First-principles data

## PRu (Pnma, #62), at 4 GPa
PET-OMat-S (machine-learned potential) results
cell volume per atom: 13 Å³/atom

## CsO4Rb2Re (I-4, #82)
PET-OMat-S (machine-learned potential) results
cell volume per atom: 23 Å³/atom

## CaO3Ti (Amm2, #38)
PET-OMat-S (machine-learned potential) results
cell volume per atom: 12 Å³/atom
experiment: CaO3Ti (Pnma): volume = 11.17 Å³/atom (diffraction)

## Cu2Ga5Ti (I4/mmm, #139), -1% biaxial strain in the (001) plane
PET-OMAD-S (machine-learned potential) results
cell volume per atom: 14 Å³/atom

## AlGaB4 (Immm)
DFT (PBEsol) results
cell volume per atom: 9 Å³/atom

## S2Se5TeW4 (P3m1, #156)
r²SCAN+rVV10 results
cell volume per atom: 21 Å³/atom

## CoNi3Si4V4 (Pmm2, #25)
DFT (PBEsol) results
cell volume per atom: 13 Å³/atom

## O2SnZn (P21/m, #11), at 10 GPa
rev-vdW-DF2 results
cell volume per atom: 13 Å³/atom

## In3TiSn2O6 (C2/m)
DFT (r2SCAN) results
cell volume per atom: 15 Å³/atom

## PdRu3Sc4 (P4/mmm, #123)
DFT (r2SCAN) results
cell volume per atom: 17 Å³/atom

## ZrMn6GaPb5 (P-6m2)
HSE12s results
remark: not the ground state
cell volume per atom: 22 Å³/atom

## CdCu2GeS3Se (Cm, #8)
DFT (r2SCAN) results
cell volume per atom: 21 Å³/atom

## tetragonal CHN (I4mm), at 0.5 GPa
DFT (LDA) results
cell volume per atom: 10 Å³/atom

## BaO6Ta4 (P4/mmm, #123)
DFT (r2SCAN) results
cell volume per atom: 13 Å³/atom

## monoclinic benzene (C6H6) (P21/c, #14), at 1.5 GPa
DFT (LDA) results
cell volume per atom: 8 Å³/atom
experiment: C6H6 (P21/c) at ambient pressure: volume = 8.31 Å³/atom (120 K, diffraction)

## HgS4Zn3 (Amm2, #38), Ima2 order
PET-OMAD-S (machine-learned potential) results
cell volume per atom: 21 Å³/atom

## As2Mg6Mn (P-62m, #189), P-62m order with 42% unlike pairs
DFT (r2SCAN) results
remark: not the ground state
cell volume per atom: 20 Å³/atom

## F6Mn2Pb (P-31m, #162), spins ferromagnetic
DFT (PBEsol) results
cell volume per atom: 15 Å³/atom

## CuIr5 (P4/mmm, #123)
DFT (r2SCAN) results
cell volume per atom: 14 Å³/atom

## Cd3MnTe4 (R3m, #160), spins alternating (0001) planes
DFT (PBEsol) results
cell volume per atom: 33 Å³/atom

## Ga6Mg2N (Fm-3m, #225)
rMS-RPBEl results
cell volume per atom: 18 Å³/atom

## CuGaSe3Zn (Cm, #8)
DFT (r2SCAN) results
cell volume per atom: 22 Å³/atom

## Hg2Cd4S3Se3 (P3m1)
DFT (PBEsol) results
cell volume per atom: 27 Å³/atom

## CrO8Rb3 (I-42m, #121)
vdW-DF2 results
cell volume per atom: 17 Å³/atom

## HfRh (P4/mmm, #123)
optB88-vdW results
cell volume per atom: 17 Å³/atom
experiment: HfRh (Pm-3m): volume = 16.80 Å³/atom (diffraction)

## Hf3Rh2Ru (P4/mmm, #123)
DFT (r2SCAN) results
cell volume per atom: 17 Å³/atom

## GaInN5Sc3 (Imm2, #44), -4.5% biaxial strain in the (001) plane
DFT (r2SCAN) results
cell volume per atom: 11 Å³/atom

## In2Ga5As5Sb2 (R3m), at 1 GPa
optPBE-vdW results
cell volume per atom: 27 Å³/atom

## Hg2MgS3 (Cm, #8), Imm2 order
PET-OMAD-S (machine-learned potential) results
cell volume per atom: 24 Å³/atom

## spinel Ga2O4Zn (Fd-3m, #227), -0.8% uniaxial strain along [001]
PET-OMAD-S (machine-learned potential) results
cell volume per atom: 10 Å³/atom

## Bi2C15O15W3 (P-1, #2), at 1.5 GPa
r²SCAN+rVV10+SOC results
remark: doubtful: the cell isn't fully relaxed
cell volume per atom: 15 Å³/atom
experiment: Bi2C15O15W3 (P-1) at ambient pressure: volume = 17.61 Å³/atom (diffraction)

## CoNb4 (Ibam, #72)
MACE-MPA-0 (machine-learned potential) results
cell volume per atom: 17 Å³/atom